{"compound": "BaPbZr2O6", "space_group": "Amm2, No. 38", "system": "+2.4% biaxial strain in the (001) plane, other dimensions held", "method": "DFT (PBEsol)", "mean nearest-neighbour (NN) spacing [angstrom]": 2.203, "minimum first-shell distance around O [angstrom]": 2.022, "d_max from O to its first coordination shell [angstrom]": 2.210}
{"compound": "ZrTi3Si3Ge", "space_group": "Pm", "method": "PET-OMAD-S (machine-learned potential)", "Voigt–Reuss–Hill shear modulus [GPa]": 82.73, "VRH Young's modulus [GPa]": 206.8, "ν (Hill average)": 0.250, "polycrystalline longitudinal elastic wave velocity vl [km/s]": 6.885, "polycrystalline shear wave velocity [km/s]": 3.975, "ΘD (elastic) [K]": 526.6}
{"compound": "Ta2TiCo9", "space_group": "P-3m1", "system": "+2.4% uniaxial strain along [0001], other dimensions held", "method": "SevenNet-l3i5 (machine-learned potential)", "strain energy per atom [meV per atom]": 6.687, "longitudinal stress in uniaxial tension (+) or compression (−) [GPa]": 7.110}
{"compound": "SrHfO3", "space_group": "Cmcm, No. 63", "system": "-1% uniaxial strain along [100]", "measured": "SrHfO3 (Pnma): band gap = 6.1 eV (film, spectroscopic ellipsometry)", "method": "HSE06@PBE", "calculated lowest direct bandgap [eV]": 5.733}
{"compound": "Sn6S5Se", "space_group": "Amm2, No. 38", "system": "-1% biaxial strain in the (001) plane", "method": "rev-vdW-DF2", "mean atomic volume [Å³/atom]": 24.2}
{"compound": "β-Si3N4", "measured": "volume = 10.39 Å³/atom (150 K, diffraction)", "method": "GFN1-xTB (tight binding)", "mean atomic volume [Å³/atom]": 11.3}
{"compound": "Ga3Li", "space_group": "Pm-3m, No. 221", "system": "-2.4% biaxial strain in the (111) plane, other dimensions held", "method": "DFT (PBE)", "remark": "doubtful", "mean Fermi speed [10⁵ m/s]": 12.09}
{"compound": "Na2MnF6", "space_group": "Fm-3m, No. 225", "method": "DFT (PBEsol)", "remark": "doubtful", "harmonic average of the effective mass of holes over crystal directions [m0]": 4.476}
{"compound": "LaF3", "space_group": "Pnma, No. 62", "system": "+1% uniaxial strain along [100]", "method": "DFT (PBE)", "remark": "doubtful: the result may have an error that comes from the set-up or the analysis", "harmonic average of the effective mass of holes over crystal directions [m0]": 9.059}
{"compound": "MgZnHf2O6", "space_group": "R3, No. 146", "method": "PW91", "calculated band gap Eg [eV]": 4.58}
{"compound": "MgCu2", "space_group": "P6/mmm", "measured": "MgCu2 (Fd-3m): volume = 14.42 Å³/atom (diffraction)", "method": "SevenNet-l3i5 (machine-learned potential)", "mean atomic volume [Å³/atom]": 14.4}
{"compound": "InGa2Al2As5", "space_group": "R3m, No. 160", "method": "PET-OMat-S (machine-learned potential)", "formation energy per atom [eV per atom]": -0.35}
{"compound": "cubic CsSnCl3", "space_group": "Pm-3m", "measured": "volume = 33.35 Å³/atom (diffraction)", "method": "DFT-LDA", "mean atomic volume [Å³/atom]": 31.8}
{"compound": "AuGaSTe", "space_group": "R3m, No. 160", "method": "DFT (PBE)", "formation energy per atom [eV per atom]": -0.23}
{"compound": "Rb3CoNi2F9", "space_group": "P63/mmc", "method": "PBE+U", "formation energy per atom [eV per atom]": -2.65}
{"compound": "ScBi2FeO6", "space_group": "R3, No. 146", "system": "-2% biaxial strain in the (0001) plane", "method": "PBEsol+U", "mean atomic volume [Å³/atom]": 12.7}
{"compound": "Zr4VCr2N7", "space_group": "C2/m", "method": "MACE-MPA-0 (machine-learned potential)", "lowest zone-centre optic mode frequency (negative when imaginary) [cm^-1]": 107.0}
{"compound": "SnSi3", "space_group": "P-4m2, No. 115", "method": "GW (G0W0 from PBE)", "calculated lowest direct bandgap [eV]": 0.888}
{"compound": "AgAsF4", "space_group": "Cmmm, No. 65", "system": "on the lattice of AgSbF4", "method": "HSE06@PBE", "calculated band gap Eg [eV]": 2.88}
{"compound": "Hf2ZrS3Se3", "system": "2D sheet, +2% uniaxial strain along a shortest lattice vector", "method": "HSE06@PBE", "electron affinity (EA) [eV]": 4.68}
{"compound": "MgCdHg4O6", "space_group": "P3m1, No. 156", "method": "DFT (PBEsol)", "formation energy per atom [eV per atom]": -0.74}
{"compound": "Fe3TlTe3", "space_group": "P63/m", "system": "+2.4% uniaxial strain along [0001]", "method": "DFT-LDA", "density of states N(E) averaged over approximately EF ± 0.4 eV [states/eV per atom]": 0.700, "spin polarisation in the vicinity of the Fermi level [%]": 38.13, "maximum local spin moment [μB]": 2.034}
{"compound": "Ba2FeVO6", "space_group": "P4/mmm, No. 123", "method": "DFT (PBE)", "mean atomic volume [Å³/atom]": 12.8}
{"compound": "GaBSb2", "space_group": "R3m, No. 160", "method": "PBEsol+SOC", "calculated band gap Eg [eV]": 0.00}